Computed values

compound & symmetry & case & experiment & method & average volume per atom [Å^3/atom] \\
\hline
V2O5 & P-1 & - & V2O5 (Pmmn): volume = 12.91 Å³/atom (diffraction) & PBE+D3(BJ) & 13 \\
BiNaO$_6$Sn$_2$ & P4/mmm & - & - & WC & 14 \\
CdMg4Se5 & I-4m2 & - & - & SevenNet-0+D3(BJ) (machine-learned potential) & 26 \\
Ge$_3$LaPd$_2$ & P6/mmm & - & - & DFT (r2SCAN) & 19 \\
WReSeTe3 & Pm & - & - & PBE+D3(BJ) & 23 \\
CrNb3S6 & P6322 & - & - & PET-OMat-S (machine-learned potential) & 17 \\
HfO$_8$Ti$_3$ & C222 & under biaxial strain of +3% in the (100) plane & - & CHGNet 0.3.0 (machine-learned potential) & 13 \\
Al$_3$C$_3$Sc & P6$_3$/mmc & under biaxial strain of +0.75% in the (0001) plane & unstrained Al3C3Sc (P63/mmc): volume = 11.68 Å³/atom (diffraction) & DFT-PBEsol & 12 \\
Ge$_2$LaMn & I4$_1$/amd & - & - & DFT-PBE & 21 \\
monoclinic HfNbSi2O8 & #3 & -2.4% uniaxial strain along [100] & - & PET-OMAD-S (machine-learned potential) & 11 \\
WC-type NbN & P-6m2 & - & volume = 10.44 Å³/atom (diffraction) & PET-OMAD-S (machine-learned potential) & 11 \\
Na3Cd & Fm-3m & - & - & DFT (LDA) & 25 \\
GaSnN2 & R-3m & at 7.5 GPa & - & DFT (LDA) & 11 \\
CCdSeSi & P3m1 & - & - & DFT-PBEsol & 20 \\
InGaAsP & Cm & - & - & PET-OMat-S (machine-learned potential) & 25 \\
NbS$_8$Ta$_2$V & Pmmm & under biaxial strain of -1% in the (001) plane & - & PET-OMat-S (machine-learned potential) & 20 \\
rock-salt HfN & Fm-3m & - & volume = 11.53 Å³/atom (diffraction) & revTPSS & 11 \\
Pb3C2Ge & P3m1 & at 3 GPa & - & PET-OMAD-S (machine-learned potential) & 21 \\
Nb5MoN6 & P-6m2 & +1.6% biaxial strain in the (0001) plane & - & DFT-PBEsol & 11 \\
O$_4$SiSn & P$\bar{4}$2$_1$m & - & - & rigid-ion Morse (force field) & 10 \\
AuHgPb8 & C222 & - & - & SevenNet-l3i5 (machine-learned potential) & 31 \\
Al$_2$GaSb$_3$ & P3m1 & - & - & DFT (r2SCAN) & 29 \\
In$_3$Lu & Pm$\bar{3}$m & - & volume = 23.59 Å³/atom (diffraction) & DFT (r2SCAN) & 24 \\
GeSiW & I4mm & under biaxial strain of -1% in the (001) plane & - & DFT-PBE & 14 \\